First-principles data

crystal & space group & system & lab value & functional & remark & result \\
\hline
Ag₃P₁₁ & Cm & ε_biax = -4.5% in the (001) plane, all other strains zero & - & HSE06 & - & calculated smallest direct gap 1.806 eV \\
KInBr₃ & R3 & - & - & PET-MAD-S 1.6+D3(BJ) (machine-learned potential) & - & volume 34.8 Å³/atom \\
Mg₂Cd₅S₅Se₂ & Cm & - & - & r2SCANh & - & calculated band gap 2.27 eV \\
BaB₆ & Pm3̄m & - & - & r2SCAN & doubtful: the gap is so narrow that the bands may be crossed or inverted & calculated smallest direct gap 0.020 eV \\
isoferroplatinum (FePt₃) & - & (001)-plane biaxial strain: +0.8% & unstrained FePt3 (Pm-3m): volume 14.42 Å³/atom (diffraction) & MEAM (force field) & not the ground state & volume 14.3 Å³/atom \\
AuBiTe & C2/c & - & - & HISS & - & volume 29.5 Å³/atom \\
NaSrHgBi & F-43m & -4.5% biaxial strain in the (001) plane, other dimensions held & - & r2SCAN & doubtful & hole mass (harmonic mean over directions) 0.243 m_e \\
Ni8Zn5HgGe2 & Cmmm & +0.8% biaxial strain in the (001) plane & - & r2SCAN & - & density of states within about 0.4 eV of the Fermi level 0.474 states/eV per atom; energy relative to the unstrained cell 0.181 meV/atom; mean in-plane stress, positive in tension 0.485 GPa \\
ZrCo6P4 & P-6m2 & -1.2% biaxial strain in the (10-10) plane & - & r2SCAN & - & density of states within about 0.4 eV of the Fermi level 0.634 states/eV per atom; energy relative to the unstrained cell 4.678 meV/atom; mean in-plane stress, positive in tension -5.529 GPa \\
Pb3SeSTe & C2/c & - & - & MGGAC & - & calculated band gap 0.78 eV \\
Sr₂PbO₄ & P2₁/c & - & Sr2PbO4 (orthorhombic Pbam): band gap 1.75 eV (powder, 300 K, UV-Vis diffuse reflectance) & M08-SO & - & calculated smallest direct gap 5.719 eV \\
SnTe & P6₃/mmc & initialized in the wurtzite phase & - & HSE06+BSE & - & median energy of the optical transitions 1.781 eV \\
Y₄SiPTeSe & Imma & ordered C2/m structure with 50% unlike-atom pairs & - & LDA & doubtful: it includes the strain energy of another functional's geometry & energy of formation -1.50 eV/atom \\
NbPt2SSe5 & Cm & - & - & r2SCAN+D3(BJ) & - & volume 21.5 Å³/atom \\
Ta₂MnPd₉ & I4/mmm & uniaxially strained by -1.2% along [100] & - & PBEsol & not the ground state & density of states within about 0.4 eV of the Fermi level 0.513 states/eV per atom; spin polarisation near the Fermi level 5.25 %; largest spin moment on one atom 4.183 μB; energy relative to the unstrained cell 1.920 meV/atom; uniaxial stress, positive in tension -3.489 GPa \\
Pd5Ag2Sb & I4/mmm & - & - & PET-OMat-S (machine-learned potential) & - & shear modulus (Hill average) 37.96 GPa; Young's modulus (Hill average) 103.8 GPa; elastic constant C11 173.5 GPa; elastic constant C12 92.76 GPa; elastic constant C13 122.0 GPa; elastic constant C33 153.0 GPa \\
CdZnSe2 & Amm2 & - & - & PBEsol & - & reflectance at 589 nm 33.89 %; refractive index at 589 nm 3.711; extinction coefficient at 589 nm 0.509; refractive index at 193 nm 1.767; extinction coefficient at 193 nm 2.335 \\
MgZn3Hg2Te6 & C2 & - & - & PBEsol & - & hole mass (harmonic mean over directions) 0.144 m_e \\
Al2SnI6 & R3 & - & - & HSE06+D3 & - & density 3.980 g/cm³; mean distance to the nearest neighbour 2.644 Å; lattice constant a 7.457 Å; lattice constant c 24.28 Å; mean distance from the Al site to its 4 nearest neighbours 2.570 Å \\
Hf4NbVSe6Te6 & P1 & - & - & PET-OMat-S (machine-learned potential) & doubtful: it includes the strain energy of another functional's geometry & energy of formation -0.88 eV/atom \\
MgTl2HfTe4 & I-42m & - & - & TM & - & calculated band gap 1.24 eV \\
TlNiAlF6 & P312 & - & - & r2SCAN & - & mean electron mass 5.26 m_e \\
InGa2BSb4 & R3m & - & - & PET-OMat-S (machine-learned potential) & without LO-TO splitting & top optical phonon 507 cm-1 \\
HfNbCS & P6₃mc & - & - & rev-vdW-DF2 & doubtful: it includes the strain energy of another functional's geometry & energy relative to the P-6m2 order -0.757 meV/atom \\